DFT results

Ba2O(OH)2 (C2/m) by r2SCAN => ΔE<sub>f</sub> -2.15 eV atom⁻¹
Ba<sub>5</sub>Co<sub>5</sub>O<sub>14</sub> (No. 164) by r²SCAN+rVV10 => ΔE<sub>f</sub> -2.13 eV atom⁻¹
AgBiBr<sub>4</sub> (No. 13) by r²SCAN+rVV10 => ΔE<sub>f</sub> -0.67 eV atom⁻¹
ZnO (No. 216) by r2SCAN => ΔE<sub>f</sub> -1.62 eV atom⁻¹ [experiment: ZnO (zincite, P63mc): formation enthalpy -348 kJ/mol (298 K)]
Hf<sub>2</sub>ZrN (No. 15) by r2SCAN => ΔE<sub>f</sub> -1.03 eV atom⁻¹
Sc<sub>2</sub>CH<sub>2</sub> (No. 164) by r2SCAN => ΔE<sub>f</sub> -0.74 eV atom⁻¹
Cu15Mg8Ge8MoTe32 (I-4) by r²SCAN+rVV10 => ΔE<sub>f</sub> -0.27 eV atom⁻¹
Ba2Y2O5 (Pbam) by r2SCAN => ΔE<sub>f</sub> -3.35 eV atom⁻¹
BaAl<sub>2</sub>Si<sub>2</sub> (No. 139) by r2SCAN => ΔE<sub>f</sub> -0.36 eV atom⁻¹
LaRbS4 (#125) by r²SCAN+rVV10 => ΔE<sub>f</sub> -1.49 eV atom⁻¹
CaBi<sub>2</sub> (No. 12) by r²SCAN+rVV10 => ΔE<sub>f</sub> -0.52 eV atom⁻¹
NiAs-type MnSb (No. 194) by r2SCAN => ΔE<sub>f</sub> -0.23 eV atom⁻¹ [experiment: formation enthalpy -50 kJ/mol, or -0.26 eV/atom (298 K, thermochemical tables)]
GdIr<sub>2</sub>B<sub>2</sub> (No. 70) by r2SCAN => ΔE<sub>f</sub> -0.82 eV atom⁻¹
UFe2Si2 (I4/mmm) by r2SCAN => ΔE<sub>f</sub> -0.42 eV atom⁻¹
HfSnO4 (Cmmm) by r2SCAN => ΔE<sub>f</sub> -2.81 eV atom⁻¹
Ba3Ag2S4 (C2/m) by r2SCAN => ΔE<sub>f</sub> -1.65 eV atom⁻¹
RuO<sub>2</sub> (No. 136) by r2SCAN => ΔE<sub>f</sub> -1.19 eV atom⁻¹ [experiment: formation enthalpy -72 kcal/mol (298 K)]
Mg<sub>2</sub>ZrSn (No. 129) by r2SCAN => ΔE<sub>f</sub> -0.11 eV atom⁻¹
TaTe5 (Cmcm) by r²SCAN+D4 => ΔE<sub>f</sub> -0.18 eV atom⁻¹
La<sub>4</sub>Ge<sub>3</sub> (No. 220) by r2SCAN => ΔE<sub>f</sub> -0.97 eV atom⁻¹
hcp Al (P63/mmc) by r2SCAN => ΔE<sub>f</sub> 0.04 eV atom⁻¹
Zr<sub>4</sub>Cu<sub>2</sub>N (No. 227) by r2SCAN => ΔE<sub>f</sub> -0.72 eV atom⁻¹
AcFeN<sub>2</sub> (No. 129) by r²SCAN+rVV10 => ΔE<sub>f</sub> -0.85 eV atom⁻¹
K3BrCl2 (P-3m1) by r2SCAN => ΔE<sub>f</sub> -2.15 eV atom⁻¹
Nb2Te (P4/nmm) by r²SCAN+D4 => ΔE<sub>f</sub> -0.35 eV atom⁻¹
Lu2OsIn (P4/mmm) by r²SCAN+rVV10 => ΔE<sub>f</sub> -0.52 eV atom⁻¹
Ca16Ge15SiO48 (P-1) by r²SCANh => ΔE<sub>f</sub> -2.52 eV atom⁻¹
NbFeGe (P-62m) by r2SCAN => ΔE<sub>f</sub> -0.35 eV atom⁻¹
Sc<sub>4</sub>TiN<sub>5</sub> (No. 71) by PBEsol => ΔE<sub>f</sub> -2.05 eV atom⁻¹
Y<sub>2</sub>HfO<sub>5</sub> (No. 62) by HSE06 => ΔE<sub>f</sub> -3.68 eV atom⁻¹
Sc<sub>8</sub>Si<sub>7</sub>O<sub>24</sub>(AsO<sub>4</sub>) (No. 8) by r²SCAN0 => ΔE<sub>f</sub> -3.36 eV atom⁻¹
Mn(NO<sub>3</sub>)<sub>2</sub> (No. 205) by r²SCAN+rVV10 => ΔE<sub>f</sub> -0.73 eV atom⁻¹ [experiment: Mn(NO3)2 (phase not stated): formation enthalpy -576.3 kJ/mol (298 K)]